First-principles data

Crystal; Symmetry; System; Theory; Remark; Result; measured
AlGa2P3; Cc; -; PET-OMat-S (machine-learned potential); -; cell volume per atom 21 Å³ per atom; -
Zn7S2Se5; R3m; +2.25% uniaxial strain along [0001]; SevenNet-l3i5 (machine-learned potential); -; cell volume per atom 23 Å³ per atom; -
Sr2ZrTiO6; Pmm2; at 8 GPa; DFT (r2SCAN); -; "largest Sr–ligand distance in the first coordination shell 3.054 angstrom; volumetric strain -4.615 %"; -
Ni2CoSi6; P-3m1; -; WC; -; density of states within about 0.2 eV of the Fermi energy 0.199 states/eV per atom; -
NiPt3GeSi3; Pm; -; MACE-MPA-0 (machine-learned potential); without LO-TO splitting; maximum zone-center phonon frequency (no LO-TO splitting) 404 cm^-1; -
Cd3SeTe2; P3m1; -; DFT (PBE); doubtful: the gap is so narrow that the bands may be inverted; directionally averaged hole effective mass (harmonic mean) 0.105 m₀; -
Ba2TiSnO6; Fm-3m; -; MACE-MPA-0+D3(BJ) (machine-learned potential); -; bulk modulus B0 155 GPa; -
Co3LiO6; C2/m; ε_biax = -1% in the (001) plane; DFT (PBEsol); -; magnetization M 0.2 μB per atom; -
6H-SiC; P63mc; started as P63mc (form 2); MACE-MPA-0 (machine-learned potential); -; energy per atom referenced to form 1 in space group P63mc -1.20 meV per atom; -
ReTi3S8; P-6m2; -; PBE+D3(BJ); -; formation energy per atom -1.1 eV per atom; -
BaSrZrSnO6; P42/mmc; -; DFT (PBEsol); doubtful; directionally averaged hole effective mass (harmonic mean) 1.188 m₀; -
InZr2S3; P-3m1; P = 0.5 GPa; DFT (r2SCAN); -; density of states within about 0.2 eV of the Fermi energy 0.449 states/eV per atom; -
silicon-XII; -; -; DFT (r2SCAN); -; cell volume per atom 18 Å³ per atom; Si (Fd-3m): volume 20.02 Å³/atom (diffraction)
Sn2Si3Ge5; I-4m2; -; WC; -; cell volume per atom 24 Å³ per atom; -
SnPbO2; -; free-standing 2D crystal; DFT (PBE); -; "lattice parameter a 4.153 angstrom; b 7.397 angstrom; average nearest-neighbor distance ⟨dNN⟩ 2.220 angstrom; thickness d from the bottommost to the topmost atom 2.463 angstrom; minimum first-shell coordination distance d_min of Sn 2.176 angstrom; largest Sn–ligand distance in the first coordination shell 2.296 angstrom"; -
VCdAgO4; Pnma; -; PBE+U; -; magnetization M 0.0 μB per atom; -